DFT results

Q: What does rev-vdW-DF2 give for the (001) surface of Au2GeSb (Pmmn) (14.8 Å film) (remark: doubtful)?
A: The mean density of states in a window of roughly ±0.2 eV centred on E$_{F}$ is 0.418 states/eV per atom.

Task: estimate the HISS+SOC result for AgZnAsO$_{4}$ (1 0 0) (I-4, No. 82) (12.4 Å thick film).
Answer: electron affinity (EA) 4.69 eV

Q: What does HSE06 hybrid DFT give for CaC2N2S2 (P-1)?
A: The calculated largest spacing between adjacent energy levels near the Fermi level is 4.644 eV and the calculated gap between the highest occupied and lowest unoccupied levels is 4.644 eV.

Task: estimate the r²SCAN+D4 result for the (11-20) surface of NaLiO2 (P63/mmc) (4.9 Å film).
Answer: calculated min. direct gap 2.215 eV

Task: estimate the r2SCAN meta-GGA result for Y$_{2}$MnAsO$_{8}$ (1 0 0) (I-4m2, No. 119) (7.1 Å thick film).
Answer: ionisation energy 6.46 eV

Q: What does HSEsol give for the (11-20) surface of CaMg2AsSb (P3m1) (9.0 Å film)?
A: The calculated band gap E$_{g}$ is 1.69 eV.

Task: estimate the BLYP result for intermetallic Ir$_{3}$Ni (11-20) (P-6m2, No. 187) (8.1 Å thick film).
Answer: work function Φ 4.12 eV

Task: estimate the mBEEF result for a neutral Ni-on-Ir antisite in CaIrNi (C2/m) (36-atom cell).
Answer: mean density of states in a window of roughly ±0.4 eV centred on E$_{F}$ 0.709 states/eV per atom

Task: estimate the TM result for a Se-on-As substitution (SeAs) (site 2 of 2) in ordered NbAs$_{0.25}$P$_{0.75}$ (Pm, No. 6) (on 1 of 4 sublattice sites) (remark: doubtful: it includes the strain energy of another functional's geometry).
Answer: substitution energy -0.22 eV

Q: What does EAM (force field) give for intermetallic Ta$_{5}$W$_{4}$ (I4/mmm, No. 139)?
A: The second-order elastic constant C$_{44}$ is 115.2 GPa, the ν$_{VRH}$ is 0.317, the polycrystalline longitudinal elastic wave velocity v$_{l}$ is 4.524 km s⁻¹, the polycrystalline shear wave velocity is 2.341 km s⁻¹ and the Debye temperature (elastic) is 304.0 K.

Task: estimate the HSE06 hybrid DFT result for intermetallic Cs$_{2}$K$_{2}$ZnBi$_{2}$ (R-3m, No. 166).
Answer: average volume per atom 50.7 Å3/atom

Task: estimate the r2SCAN meta-GGA result for intermetallic HfPdNi (1 1 0) (I4mm, No. 107) (11.6 Å thick film).
Answer: work function Φ 4.17 eV

Q: What does DFT (PBEsol) give for intermetallic Ti$_{2}$In$_{3}$ (P4/m, No. 83)?
A: The bulk modulus is 99 GPa.

Q: What does SevenNet-0 (machine-learned potential) give for Cu substituting for Ag (site 2 of 3) in PtAg5 (P-6m2) (1 in 20)?
A: The substitution energy is 0.29 eV.

Q: What does HSE06 hybrid DFT give for Si substituting for Sn in Sr3Sn2O7 (Cmcm) (25% Si)?
A: The unit cell dimension a is 20.29 Å, the b-axis lattice constant is 5.635 Å, the lattice parameter c is 5.597 Å, the mean distance between the dopant and its 6 nearest neighbours is 1.845 Å and the ΔV$_{atom}$/V$_{atom}$ is -5.656 %.

Q: What does HSE06 hybrid DFT give for a neutral Al vacancy (site 2 of 3) in Sr2MgAu3Al4 (P-4m2) (30-atom cell, from the pure elements) (remark: doubtful: it includes the strain energy of another functional's geometry)?
A: The ΔE$_{f}$ is 1.53 eV.

Task: estimate the DFT-LDA result for the (11-20) surface of AgBr3 (R-3m) (8.4 Å film) (remark: doubtful: it includes the strain energy of another functional's geometry).
Answer: surface energy γ 0.14 J/m2

Task: estimate the MS0 result for intermetallic MgHfRhGa (F-43m, No. 216).
Answer: refractive index at 193 nm 1.280 and imaginary refractive index (193 nm) 2.337

Q: What does r2SCAN meta-GGA give for Ga$_{6}$SbAs$_{5}$ (P31m, No. 157)?
A: The unit cell dimension a is 7.012 Å and the lattice parameter c is 6.673 Å.

Q: What does PET-MAD-S 1.6 (machine-learned potential) give for intermetallic Y$_{2}$Pt$_{4}$InAl (P-3m1, No. 164)?
A: The second-order elastic constant C$_{44}$ is 53.92 GPa, the ν$_{VRH}$ is 0.332, the polycrystalline longitudinal elastic wave velocity v$_{l}$ is 3.967 km s⁻¹, the polycrystalline shear wave velocity is 1.988 km s⁻¹ and the Debye temperature (elastic) is 246.6 K.

Task: estimate the mBEEF result for ordered HgSe$_{0.5}$Te$_{0.5}$ (Pmn2$_{1}$, No. 31).
Answer: formation energy from the elements -0.23 eV atom⁻¹

Q: What does DFT-LDA give for Te substituting for Sn in alpha-SnO (P4/nmm) (1 in 16) (remark: doubtful: it includes the strain energy of another functional's geometry)?
A: The substitution energy is 3.29 eV.

Q: What does DFT (PBEsol) give for an In-on-Sn substitution (InSn) in calcium lead tin telluride (CaPb$_{2}$SnTe$_{4}$) (P2/m, No. 10) (on 1 of 4 sublattice sites)?
A: The calculated gap between the highest occupied and lowest unoccupied levels is 0.000 eV.

Q: What does optB88-vdW give for the (0 0 1) surface plane of magnesium vanadium oxide (Mg$_{4}$VO$_{5}$) (I4/m, No. 87) (8.5 Å thick film) (remark: not the ground state)?
A: The ionisation energy is 1.65 eV.

Q: What does HSE06 hybrid DFT give for neutral Mo on the W site (MoW) (next to 3 Se and 3 Te) in W$_{3}$MoSe$_{4}$Te$_{4}$ (P-6m2, No. 187) (cell size N$_{atoms}$ = 48)?
A: The calculated largest spacing between adjacent energy levels near the Fermi level is 0.862 eV and the calculated gap between the highest occupied and lowest unoccupied levels is 0.862 eV.

Task: estimate the HISS result for GdCuOSe (1 0 0) (P4/nmm, No. 129) (7.8 Å thick film).
Answer: max. atomic spin moment m$_{s}$ 6.929 μB

Task: estimate the DFT (PBEsol) result for TiCoSi (P-62m).
Answer: mean density of states in a window of roughly ±0.4 eV centred on E$_{F}$ 0.713 states/eV per atom

Q: What does RS-DDH give for an O-on-S substitution (OS) in chalcopyrite AgInS$_{2}$ (I-42d, No. 122) (on 1 of 16 sublattice sites)?
A: The calculated largest spacing between adjacent energy levels near the Fermi level is 1.460 eV and the calculated gap between the highest occupied and lowest unoccupied levels is 1.460 eV.
Experiment gives undoped AgInS2 (I-42d) a band gap of 1.87 eV (300 K).

Q: What does r²SCAN+D3(BJ) give for a free-standing 2D crystal of HfSeTe (Cm, No. 8) (number of layers: 1)?
A: The ionisation energy is 4.96 eV.

Q: What does PBEsol+DMFT give for the (100) surface plane of yttrium manganese silicide YMn2Si2 (I4/mmm) (7.7 Å thick layer)?
A: The largest long-lived d-shell local moment in the paramagnetic state is 2.922 μB and the largest instantaneous d-shell magnetic moment is 3.196 μB.

Task: estimate the PET-OMat-S (machine-learned potential) result for MgLi2SiSe4 (I-42m).
Answer: second-order elastic constant C$_{44}$ 18.10 GPa, maximum phonon frequency at Γ (simulation cell) 428.9 cm-1, ν$_{VRH}$ 0.299, polycrystalline longitudinal elastic wave velocity v$_{l}$ 4.159 km s⁻¹, polycrystalline shear wave velocity 2.227 km s⁻¹ and Debye temperature (elastic) 257.0 K

Task: estimate the DFT-LDA result for Li substituting for Cd (LiCd) in double perovskite Ba2CdWO6 (#225) (sublattice concentration 1/4) (remark: doubtful: it includes the strain energy of another functional's geometry).
Answer: substitution energy -0.17 eV